Crystal	Space group	Case	Method	Remark	Result	expt.
RuPdAs(110)	F-43m, cubic	6.1 Å thick film	DFT (LDA)	-	DOS within ~0.2 eV of E_F 0.995 states/eV per atom	-
Sn6Te3Se2	C2/m, monoclinic	-	PET-OMAD-S (machine-learned potential)	-	Debye temperature (elastic) 143.4 K	-
CsPbBiCl6	P312	neutral Cl interstitial, 27-atom cell, from the pure elements	DFT-HSE06	doubtful: it includes the strain energy of another functional's geometry	formation enthalpy 0.7 eV	-
SrTa2O6	P4/mmm	neutral Sr interstitial, 36-atom cell	DFT-r2SCAN	-	maximum displacement of a host atom from its unrelaxed position 0.112 Å	-
Ba7Sr4Ca(10-10)	P-3m1, trigonal	5.8 Å thick film	HSE03	-	E_vac − E_F 2.3 eV	-
LiCu2Ag2Zn4	Immm, orthorhombic	-	DFT-HSE06	-	DOS within ~0.4 eV of E_F 0.225 states/eV per atom; alloy formation enthalpy from the I4/mmm parent compounds LiAg4Zn4 and LiCu4Zn4 20.41 meV/atom	-
KCuTe	P-6m2	(11-20) surface, 19.7 Å film	DFT-HSE06	-	surface energy 0.3 J m-2	-
BaSrPdAg(110)	F-43m, cubic	10.8 Å thick film	DFT (LDA)	doubtful	DOS within ~0.2 eV of E_F 0.664 states/eV per atom	-
Nb2WRuO8(010)	Cmmm, orthorhombic	10.3 Å thick film	r2SCAN+rVV10	-	DOS within ~0.2 eV of E_F 0.521 states/eV per atom	-
TiIrCuAl	F-43m, cubic	neutral Ti on the Al site (TiAl), supercell of 32 atoms	DFT-PBEsol	-	DOS within ~0.4 eV of E_F 0.627 states/eV per atom	-
BaCu2S2	Pnma	neutral S vacancy (site 2 of 2), 40-atom cell, from the pure elements	DFT-r2SCAN	-	formation enthalpy 3.4 eV	-
Mo3Cu4Al4	Cm	neutral Al-on-Mo antisite (site 3 of 3), 33-atom cell, from the pure elements	DFT-r2SCAN	-	formation enthalpy -0.3 eV	-
Nb8Ir	Fmmm, orthorhombic	neutral Ir vacancy (VIr), supercell of 36 atoms	HSE12s	-	DOS within ~0.4 eV of E_F 0.878 states/eV per atom	-
MgHg3ZnTe5	R3m	-	MACE-MPA-0+D3(BJ) (machine-learned potential)	-	K_0 41 GPa	-
cobalt ditelluride	C2/m, monoclinic	-	DFT-PBEsol	-	DOS within ~0.2 eV of E_F 0.438 states/eV per atom	-
ZrNi5B2	Immm	(100) surface, 6.7 Å film	HSE03	-	E_vac − E_F 4.4 eV	-
NpTe	Pm-3m	(110) surface, 13.1 Å film	DFT-PBEsol	-	DOS within ~0.2 eV of E_F 3.414 states/eV per atom; electron spin polarization in an energy window around E_F 92.13 %; max. atomic spin moment m_s 4.170 Bohr magnetons	-
LaCo2As2	I4/mmm, tetragonal	-	WC	-	total magnetic moment per atom 0.3 Bohr magnetons per atom	net moment = 0.176 μB/atom (with 1.98 Co atoms per formula unit, at 10 K, from the magnetisation in a field, on a polycrystal)
KRhSe2	P-3m1	(10-10) surface, 9.9 Å film	DFT-HSE06	-	mean nearest-neighbour (NN) spacing 2.627 Å; slab thickness between the outermost nuclei 8.349 Å; smallest interatomic separation 2.367 Å	-
Mn4AlC2As(11-20)	P-6m2, hexagonal	7.3 Å thick film	HISS	doubtful: it includes the strain energy of another functional's geometry	surface energy 1.3 J m-2	-
Zr2NbSe6	-	Te substitutional on Se (TeSe) (next to 1 Nb and 2 Zr) in a sheet, 1 out of 18	GFN1-xTB (tight binding)	doubtful: the cells may differ in a second way, such as a distortion that only some of them made, so their differences needn't come from the stated change	DOS within ~0.4 eV of E_F 0.703 states/eV per atom	-
BaVS3	C2221	-	DFT-r2SCAN	-	cell volume per atom 22 Å^3/atom	volume = 21.73 Å³/atom (diffraction)
L12 NbRu3	Pm-3m, cubic	Lu substitutional on Nb (LuNb), 1 out of 8	r2SCAN+SOC	-	DOS within ~0.4 eV of E_F 1.109 states/eV per atom	-
V4Mo5(110)	C2/m, monoclinic	11.2 Å thick film	MACE-MPA-0 (machine-learned potential)	-	surface energy 3.2 J m-2	-